At the DFT-r2SCAN level, Mg2Hf2Pt3 in Cm shows an electronic density of states near the Fermi level (within about 0.4 eV) of 0.306 states/eV per atom.
At the PBEsol+SOC level, a PtCo₂(100) slab in No. 62 (5.1 Å slab) shows an electronic density of states near the Fermi level (within about 0.2 eV) of 1.162 states/eV per atom, a largest on-site spin moment of 1.942 Bohr magnetons and a maximum absolute site-resolved orbital moment m_orb of 0.177 Bohr magnetons.
At the DFT-PBEsol level, Cs2Te3 in Immm shows a directional harmonic mean hole mass ⟨1/mh*⟩⁻¹ of 1.236 mₑ, a GH of 9.94 GPa, an E_VRH of 25.19 GPa, a VRH Poisson's ratio of 0.267 and a polycrystalline longitudinal elastic wave velocity vl of 2.465 km/s.
According to r²SCAN+D3(BJ)-ATM, a neutral sodium vacancy (site 2 of 2) in TlLiNa₂Cl₆ in No. 146 (40-atom host supercell) has a total magnetic moment per cell of 1 Bohr magnetons and a largest on-site spin moment of 0.064 Bohr magnetons.
At the PET-OMat-S (machine-learned potential) level, BiSr₄Br₅ in No. 12 shows a lowest optical phonon frequency at Γ (imaginary shown as negative) of 30.53 1/cm.
According to WC, the (11-20) surface of PtFeO2 in R-3m (4.2 Å film) has an electronic density of states near the Fermi level (within about 0.2 eV) of 0.689 states/eV per atom, a degree of spin polarisation around EF of 2.70 % and a largest on-site spin moment of 3.414 Bohr magnetons.
At the DFT-HSE06 level, a neutral S-on-Se antisite (site 3 of 7) in Sn2Pt3S3Se7 in P3m1 (45-atom cell) shows an electronic density of states near the Fermi level (within about 0.4 eV) of 0.069 states/eV per atom.
At the r²SCAN+rVV10 level, a lead substitutional on palladium (13-fold site) in Sn₂Pd₆Te in No. 189 (1 of 18 replaced) shows an electronic density of states near the Fermi level (within about 0.4 eV) of 0.409 states/eV per atom.
At the HSEsol level, an ordered MgSe₀.₅Te₀.₅(110) slab in No. 123 (11.4 Å slab) shows a calculated E_gap of 1.84 eV.
According to DFT-PBEsol, neutral hydrogen in an interstitial position in Co₄Ir in No. 139 (supercell of 25 atoms, under cobalt-rich conditions) has a formation energy E_f of 0.02 eV.
According to optPBE-vdW, an isolated sheet of SnSbTe₃ in No. 11 (1-layer slab) has a WF of 5.02 eV.
At the revPBE0 level, a molybdenum substitutional on zinc (site 1 of 3) in 6H-ZnS (1 of 18 replaced) shows a calculated occupied-unoccupied gap of 2.186 eV.
At the DFT-HSE06 level, a (110)-oriented film of CuSc₂S (about 10 Å thick, orientation given in the ordered crystal's axes, with aluminum in place of the outermost scandium) shows a WF of 3.78 eV.
According to DFT (LDA), a CdNaAs(110) slab in No. 216 (9.2 Å slab) has a calculated E_gap of 0.32 eV.
According to HISS, a ZnAs₂(100) slab in No. 96 (8.0 Å slab) (remark: doubtful: it includes the strain energy of another functional's geometry) has a surface formation energy of 0.88 J m-2.
According to DFT-PBEsol, a Ni₄Zr₃Si₂(10-10) slab in No. 189 (21.8 Å slab) has a WF of 3.85 eV.
At the DFT-r2SCAN level, a SnIrLu(10-10) slab in No. 189 (12.9 Å slab) shows a surface formation energy of 1.54 J m-2.
At the r²SCAN+rVV10 level, a neutral As vacancy in Ga4P3As in Cmc21 (32-atom cell) shows a total magnetic moment per cell of 0.926 Bohr magnetons and a largest on-site spin moment of 0.100 Bohr magnetons.
At the DFT (LDA) level, a B2 CoSc(110) slab (6.5 Å slab) (remark: doubtful: it includes the strain energy of another functional's geometry) shows a surface formation energy of 2.07 J m-2.
At the HSEsol level, a (11-20)-oriented film of SrGeF (about 8 Å thick, orientation given in the ordered crystal's axes, with lead in place of the outermost germanium) shows an IP of 3.58 eV.
At the DFT-HSE06 level, an AlAgS₂(010) slab in No. 33 (15.7 Å slab) shows a mean nearest-neighbour (NN) spacing of 2.305 Å, a z_max − z_min of the slab's atomic positions of 14.98 Å and a shortest interatomic distance d_min of 2.129 Å.
At the DFT-r2SCAN level, YMnCo4 in F-43m shows an electronic density of states near the Fermi level (within about 0.4 eV) of 0.844 states/eV per atom, a degree of spin polarisation around EF of -62.60 % and a largest on-site spin moment of 3.977 Bohr magnetons.
At the OFR2 level, L21 FeCo₂Si shows an electronic density of states near the Fermi level (within about 0.4 eV) of 0.867 states/eV per atom and a largest on-site spin moment of 2.906 Bohr magnetons. When it is measured, the ordered moment is 2.6 μB (L2_1 full Heusler, for Fe, 300 K, XMCD at L2).
According to DFT (LDA), a Mg₃S₂Se(010) slab in No. 9 (18.3 Å slab) has an IP of 6.46 eV.
According to optB86b-vdW, Al₅Ge in No. 65 has an electronic density of states near the Fermi level (within about 0.4 eV) of 0.405 states/eV per atom.
According to DFT-HSE06, a neutral magnesium vacancy (site 2 of 2) in SnPbMg₂S₄ in No. 10 (32-atom host supercell) has a calculated largest energy gap near the Fermi level of 0.896 eV and a calculated occupied-unoccupied gap of 0.896 eV.
At the MS1 level, a manganese substitutional on tantalum in double perovskite TaAlSr₂O₆ in No. 225 (1 of 4 replaced) (remark: doubtful: it includes the strain energy of another functional's geometry) shows a substitution energy of 5.53 eV.
At the DFT-r2SCAN level, Ti substituting for Sc (12-fold site) in Sc5Pd4Si6 in C2/m (1 in 10) shows an electronic density of states near the Fermi level (within about 0.4 eV) of 0.308 states/eV per atom.
According to r²SCAN+SOC, a Bi₅Sn₂Sr₄(100) slab in No. 10 (16.0 Å slab) (remark: doubtful) has an electronic density of states near the Fermi level (within about 0.2 eV) of 0.607 states/eV per atom.
At the DFT (LDA) level, a neutral gallium vacancy (site 4 of 4) in AlGa₂P₃ in No. 8 (36-atom host supercell) (remark: doubtful: the moment doesn't fit the electron count, so bands are partly filled on this k-mesh) shows a total magnetic moment per cell of 1.28 Bohr magnetons and a largest on-site spin moment of 0.152 Bohr magnetons.
According to DFT-r2SCAN, the (110) surface of VRuIrGa in F-43m (4.2 Å film) has a mean nearest-neighbour (NN) spacing of 2.412 Å, a z_max − z_min of the slab's atomic positions of 2.703 Å and a shortest interatomic distance d_min of 2.288 Å.
According to PET-OMat-S+D3(BJ) (machine-learned potential), a neutral cadmium vacancy (next to 4 S) in Cd₆S₄SeTe in No. 146 (24-atom simulation cell, with respect to the elemental phases) has a formation energy E_f of 3.81 eV.